Computed values

Within PBEsol, the (100) surface of MnP-type IrSi (Pnma) (5.5 Å film) is found to have a γ_surf of 2.84 J m-2.

Within PBE, monoclinic Zn5AuAgMg5 (Pm) is found to have a V/N of 18.3 Å³ per atom.

Within WC, SrSi2 (P4332) (remark: doubtful: it includes the strain energy of another functional's geometry) is found to have a formation energy per atom of -0.41 eV atom⁻¹. When SrSi2 (I41/amd) is measured, the formation enthalpy is -120.9 kJ/mol (298 K, Knudsen effusion mass spectrometry and weight loss).

eta-AuSn4 (Ccce) was studied in r2SCAN, where its electronic density of states near the Fermi level (within about 0.4 eV) equals 0.393 states/eV per atom.

Within SevenNet-0 (machine-learned potential), Ti2Rh5Cu2Al5 (P4mm) is found to have a formation energy per atom of -0.82 eV atom⁻¹.

An ultrathin sheet of 2H-TaS2 (P63/mmc) (2-layer-thick film) was studied in PBE+D3(BJ), where its work function φ equals 5.94 eV. Experimentally, TaS2 (P63/mmc) has a work function of 5.6 eV.

The (10-10) surface of MoCrC2 (P-3m1) (9.7 Å film) was studied in PBE+D2 (remark: doubtful: it includes the strain energy of another functional's geometry), where its γ_surf equals 2.90 J m-2.

monoclinic SnHfSrBaO6 (P2/m) was studied in SevenNet-0 (machine-learned potential), where its bulk modulus B equals 149 GPa.

Within HSE06, the (110) surface plane of cubic BAs (20.4 Å thick layer) is found to have an E_vac − E_CBM of 4.46 eV.

The (001) surface plane of monoclinic TiHfO4 (C2/m) (13.1 Å thick layer) was studied in PBE, where its E_vac − E_CBM equals 3.50 eV.

Within HSE06, GeHfO4 (P63mc) is found to have a calculated largest spacing between adjacent energy levels near the Fermi level of 6.210 eV and a calculated energy of the lowest unoccupied state relative to the highest occupied state of 6.210 eV.

Within PET-OMat-S (machine-learned potential), yttrium on the zirconium site in tetragonal TiZrO4 (I-4m2) (substitution level 1/5) is found to have a substitution energy E_sub of 1.71 eV.

The (11-20) surface plane of trigonal MoGeC2 (P3m1) (4.8 Å thick layer) was studied in PBEsol, where its average distance from each atom to its closest neighbor equals 1.963 Å, its geometric slab thickness excluding atomic radii equals 3.272 Å and its min. internuclear distance equals 1.913 Å.

hexagonal MnK6O4 (P63mc) was studied in WC, where its calculated energy of the lowest unoccupied state relative to the highest occupied state equals 0.000 eV.

hexagonal ZnHgSe2 (P63mc) was studied in PBE, where its formation energy per atom equals -0.44 eV atom⁻¹.

Within PBEsol, tetragonal Sc2CN (P4/mmm) is found to have a V/N of 11.8 Å³ per atom.

monoclinic MoW3S6Te2 (Pm) was studied in r²SCAN+D3(BJ), where its cell parameter a equals 5.607 Å, its unit-cell edge length b equals 3.259 Å, its lattice parameter c equals 13.14 Å, its D_calc equals 7.579 g/cc, its average distance from each atom to its closest neighbor equals 2.450 Å and its angle β between the conventional lattice vectors a and c equals 92.29 degrees.

Within PET-OMat-S (machine-learned potential), zinc-blende CdS (F-43m) is found to have a V/N of 26.1 Å³ per atom. When it is measured, the volume is 24.81 Å³/atom (diffraction).

A neutral interstitial carbon atom in tetragonal NiSi2 (I4/mcm) ((001) biaxial strain ε = +0.8%, 24-atom cell, Si-rich limit) was studied in PBE (remark: doubtful: it includes the strain energy of another functional's geometry), where its E_form equals 2.10 eV.

Within PBE, the neutral tin vacancy (2-fold site) in tetragonal Sn3C2Ge (I-4m2) (30-atom cell, chemical potentials of the pure elements) (remark: doubtful: it includes the strain energy of another functional's geometry) is found to have an E_form of 0.07 eV.

An ultrathin sheet of Pt2Sn2Se5S3 was studied in PBE, where its hole effective mass (harmonic mean over directions) equals 0.378 mₑ.

hexagonal ZrN (P63/mmc) was studied in PBE (remark: doubtful), where its mean Fermi speed equals 4.674 10⁵ m/s.

cubic B4SbP3 (P-43m) was studied in PBEsol, where its maximum zone-centre phonon frequency ω_max of the modelled cell equals 787.8 cm^-1 and its BP–BSb mixing energy (F-43m endmembers as reference) equals 115.0 meV/atom.

Copper on the magnesium site (site 4 of 4) in monoclinic ZnMgO2 (Cm) (substitution level 1/8) was studied in PBEsol, where its net spin magnetisation per cell equals 1 Bohr magnetons and its largest atomic spin magnetic moment equals 0.563 Bohr magnetons.

Within BLYP, a (111) film of Au (about 12 Å thick, with Ni for the outermost Au) is found to have a net magnetization of 0.20 μB per atom.

Within PBE+D3(BJ), monoclinic TaVTe4 (P2/m) is found to have a cell parameter a of 6.308 Å, a unit-cell edge length b of 3.624 Å, a lattice parameter c of 6.475 Å, a D_calc of 8.329 g/cc, an average distance from each atom to its closest neighbor of 2.718 Å and an angle β between the conventional lattice vectors a and c of 90.09 degrees.

The (001) surface plane of monoclinic AuPd (P2/m) (4.6 Å thick layer) was studied in PBEsol, where its average distance from each atom to its closest neighbor equals 2.791 Å, its geometric slab thickness excluding atomic radii equals 2.387 Å and its min. internuclear distance equals 2.776 Å.

Within PBE, a neutral interstitial carbon atom in tetragonal MnS (I-4m2) (+2% biaxial strain in the (001) plane, 32-atom supercell) is found to have a net spin magnetisation per cell of 1.996 Bohr magnetons and a largest atomic spin magnetic moment of 4.189 Bohr magnetons.

Within HSE06@PBE, the (11-20) surface plane of hexagonal ZnS (7.6 Å thick layer) is found to have a valence band maximum below the vacuum level of 7.03 eV. When ZnS (phase not stated) is measured, the ionisation energy is 7.5 eV (photothreshold).

The (001) surface plane of cubic Mn (Fm-3m) (14.0 Å thick layer) was studied in PBEsol (remark: doubtful), where its γ_surf equals 4.11 J m-2.

Within r2SCAN, aluminum on the silicon site (10-fold site) in monoclinic TiZrGe2Si2 (C2) (x_Al = 25%) is found to have an electronic density of states near the Fermi level (within about 0.4 eV) of 0.399 states/eV per atom.

The (110) surface of zinc-blende CuCl (F-43m) (13.4 Å film) was studied in PBE (remark: doubtful: the cells may differ in a second way, such as a distortion that only some of them made, so their differences needn't come from the stated change), where its E_vac − E_CBM equals 4.01 eV.